First-principles data

With DFT (r2SCAN), we obtain for Sr₃(BO₃)₂ (R-3c, no. 167) a G of 20 GPa and a tensile modulus of 57 GPa.

Calculations on L12 VAl3 (Pm-3m) with DFT (r2SCAN) yield a largest local moment of 1.86 μB, a μ0M of 0.00 T, a magnitude of the spin polarization at the Fermi level of 0.00 % and an energy of the lowest non-ferromagnetic order relative to the ferromagnetic state of -4 meV per magnetic atom.

With r2SCANh, we obtain for Ca₁₅ScSbO₃(SeO₃)₁₅ (P1, no. 1) a magnetic moment per atom of 0.00 μ_B/atom.

Calculations on CdSe₂ (Pbca, no. 61) with the study of doping limits (r2SCAN, against HSE06's band edges) yield a Fermi-level limit for hole doping, measured upward from the top of the valence band of -0.34 eV and an n-type doping limit below the conduction band minimum of 0.51 eV.

Calculations on Y4Ga2O9 (P21/c) with hybrid DFT (HSE06) yield a calculated minimum direct energy gap of 5.36 eV, a mass density of 5.06 g cm⁻³ and an energy relative to competing phases of 21 meV atom⁻¹.

Calculations on Pt₃Bi₄ (R-3m, no. 166) with r2SCAN+D4 yield a mass density of 13.34 g cm⁻³, an energy relative to competing phases of 74 meV atom⁻¹ and a density of states at the Fermi level of 0.49 per eV per atom.

Calculations on Ti₄Re₃Pd (P4/mmm, no. 123) with DFT (r2SCAN) yield a volume per atom of 15.1 Å3/atom.

Calculations on CsGeSe₂ (C2/m, no. 12) with r2SCAN+rVV10 yield a mass density of 4.29 g cm⁻³, an energy relative to competing phases of 45 meV atom⁻¹ and a cohesive energy per atom of 3.40 eV/atom.

Calculations on Al₂Si₂B₂O₅N₂(PO₄)(OH) (P1, no. 1) with evGW0 yield a calculated band gap Eg of 6.34 eV.

Calculations on EuGe₁₅SiTe₃₁ (P1, no. 1) with r2SCAN+rVV10 yield a volume per atom of 33.4 Å3/atom.

With hybrid DFT (HSE06), we obtain for Li₂Cu₂SiTe₃Se (Pnma, no. 62) a calculated band gap Eg of 1.54 eV.

Calculations on BiVO4 (I41/acd) with Slack's formula on r2SCAN's elastic constants yield a lattice thermal conductivity at 300 K from the Slack model of 0.6 W/(m·K). Experiment gives BiVO4 (C2/c) a thermal conductivity of 1.74 W/(m K) (polycrystal, 96% dense, 295 K, laser flash diffusivity with DSC heat capacity).